compound  space group  system  method  remark  result  measured
CeSiO  R-3m  (10-17) surface  r²SCAN  -  surface energy γ 0.88 J/m^2  -
ScTaOs2  Fm-3m  (110) surface plane  r²SCAN  -  surface energy γ 2.88 J/m^2  -
Si2Se  Cmcm  -  r2SCAN+rVV10  -  compression modulus 40 GPa  -
LuNiRu  Imma  (103) surface plane, no spin  r²SCAN  -  surface energy γ 2.06 J/m^2  -
CdSnF6  R-3  -  r2SCAN+rVV10  -  mean atomic volume 14.2 Å^3/atom  volume = 15.06 Å³/atom (diffraction)
LiSi2N3  Cmc21  oxygen atom occupying a nitrogen lattice site (ON)  the study of a defect in HSE06 (on r2SCAN's structures)  -  defect acceptor charge transition level (CTL) relative to EV from the HSE06 hybrid functional 4.80 eV; HSE06 ionization energy of the deepest defect level, measured from the nearer band edge 1.71 eV; dopant donor ionisation energy from the conduction-band edge calculated with HSE06 1.71 eV  -
ordered Ba0.5Ca0.5TiO3  Pmm2  -  HSE  -  computed minimum direct energy gap 3.97 eV  -
Y5Zr3N8  R-3m  -  r²SCAN  -  degree of elongation of the equilibrium particle shape 1.01; flatness of the minimum-surface-energy crystal shape 1; relative area of the most exposed facet family in the Wulff construction 100 %; mean specific surface energy of the Wulff polyhedron 1.32 J/m^2; 5 nm particle formation energy -1.806 eV/atom; sphericity Ψ of the equilibrium particle shape 0.81  -
TbFeSi2  P21/m  -  r²SCAN  4f moments left out  magnetic moment per atom 0.00 μB/atom  -
AgCdAsO4  Fdd2  -  r²SCAN  -  mean atomic volume 13.6 Å^3/atom  -
K4BaI6  Cmcm  -  the study of doping limits (r2SCAN+rVV10, against HSE06's band edges)  -  E_CBM − E_pin for n-type doping 0.00 eV; VBM-referenced Fermi energy at the hole-doping limit 0.75 eV; higher of the two doping limits, each measured into the gap from its band edge 0.75 eV  -
alpha-ZrNI  -  -  r2SCAN+D4  -  formation energy per atom -1.68 eV/atom  -
ScZr  P-6m2  -  r²SCAN  -  shear modulus of elasticity 41 GPa; E-modulus 104 GPa  -
InSiTe3  P-31m  -  HSE06+D3  -  computed minimum direct energy gap 1.25 eV; computed fundamental gap including spin–orbit effects 0.64 eV; ρ 6.01 g/cc; formation energy with respect to competing phases -61 meV atom⁻¹  -
Ca3InO  Pm-3m  (100) surface plane  RPBE  on the Ca2O side of (100), nearest to Ca  RPBE activation energy for H2O* dissociation 0.20 eV; H2O dissociation TS energy (RPBE) -0.22 eV  -
hcp Gd  -  (0001) surface plane  r²SCAN  -  r2SCAN E_ads(H2O, molecular) -0.64 eV  -